Calculated properties

TM predicts that Mg4Mn4Si3Ge (space group I4mm) (remark: not the ground state; doubtful: the cell isn't fully relaxed) has a cell volume per atom of 15.3 Å^3/atom.

DFT (PBEsol) predicts that ordered Mg0.2Cd0.2Zn0.6O (space group R3m) has a formation energy of -1.58 eV per atom.

In experiments on Sn2S3 (orthorhombic, Pnma), the formation enthalpy is -263.6 kJ/mol, or -0.5464 eV/atom (298 K). r2SCAN+rVV10 gives Sn2S3 (space group C2/m) a formation energy of -0.52 eV per atom.

HSE06 hybrid DFT predicts that CuAu2AgIn (space group P3m1) has a wavenumber of the lowest-lying optical phonon at the Brillouin zone centre (negative if imaginary) of 41.86 cm⁻¹.

HSE06 hybrid DFT predicts that HfYB4 (space group Pmmm) has a formation energy of -0.84 eV per atom.

DFT (PBEsol) predicts that CMo2 (space group P-3m1) has a cell volume per atom of 12.3 Å^3/atom.

PBEsol+DMFT gives FeTaF6 (space group Fm-3m) (+2% uniaxial strain along [001], other dimensions held) a maximum long-time d-shell magnetic moment in the paramagnetic phase of 3.941 Bohr magnetons and a max. instantaneous d moment of 3.953 Bohr magnetons.

DFT (PBEsol) predicts that MgPb2SnTe4 (space group P2/m) has a cell volume per atom of 31.0 Å^3/atom.

LAK gives trigonal Y2O2S a cell volume per atom of 16.9 Å^3/atom.

HSE06 hybrid DFT predicts that HgZn3Te4 (space group R3m) has a calculated electronic band gap of 1.21 eV.

r2SCAN meta-GGA gives Cs2CaZn2Se3S (space group Cm) (fixed Cs2SrZn2Se3S cell) (remark: without LO-TO splitting) a highest-frequency Γ mode without LO–TO splitting of 241 cm⁻¹.

DFT (PBEsol) gives CdHg4Se3Te2 (space group Imm2) (+1.6% biaxial strain in the (001) plane) (remark: without LO-TO splitting) a highest-frequency Γ mode without LO–TO splitting of 167 cm⁻¹.

Measurements on unstrained CdP2 (phase not stated) find a band gap of 2.02 eV. HSE06 hybrid DFT gives alpha-CdP2 (+2.4% equibiaxial strain in (001)) a calculated electronic band gap of 2.10 eV.

PBEsol+DMFT predicts that Ti2AlN (space group R-3m) has a maximum long-time d-shell magnetic moment in the paramagnetic phase of 0.099 Bohr magnetons, a max. instantaneous d moment of 1.551 Bohr magnetons and a mass enhancement m*/m of 1.187.

Stillinger-Weber (force field) gives Cd4Hg3S6Se (space group R3m) (1 GPa) (remark: without LO-TO splitting) a highest-frequency Γ mode without LO–TO splitting of 381 cm⁻¹.

r2SCAN meta-GGA predicts that LaTlSTe (space group R3m) has a mean high-frequency relative permittivity of 7.325 and a mean long-wavelength refractive index of 2.707.

r2SCAN meta-GGA predicts that PbSi5C6 (space group C222) has a ρ_calc of 5.102 g cm⁻³, a nearest-neighbor distance averaged over all atoms of 1.922 angstrom, a lattice parameter along the a axis of 4.505 angstrom, a cell length b of 13.47 angstrom, a unit cell dimension c of 4.503 angstrom and an avg. NN distance at the Pb site (4 neighbors) of 2.178 angstrom.

HSEsol gives L10 AuCu (+2% [110] uniaxial strain) (remark: doubtful: it relaxed to a cell whose proportions differ from the given one's by over 8%) a calculated electronic band gap of 0.00 eV.

HISS gives TiRhCu4 (space group F-43m) a near-Fermi-level density of states (DOS, window half-width ≈ 0.2 eV) of 0.581 states/eV per atom.

When Ba3Lu4O9 (R3) is measured, the volume is 16.24 Å³/atom (diffraction). r2SCAN meta-GGA predicts that Ba3Lu4O9 (space group R3) has a cell volume per atom of 16.1 Å^3/atom.

r2SCAN meta-GGA predicts that PtAl3 (space group P-3m1) (remark: doubtful) has a Drude ħω_p (c-axis component) of 6.070 eV.

HISS+SOC gives AgSnSb (space group F-43m) a cell volume per atom of 26.2 Å^3/atom.

HISS+SOC gives Hf2ZrTe3H6 (space group Cm) a calculated electronic band gap of 0.90 eV.

DFT (PBEsol) gives BaLaZnNbO6 (space group P1) (remark: doubtful) an electron effective mass m* of 2.00 m₀.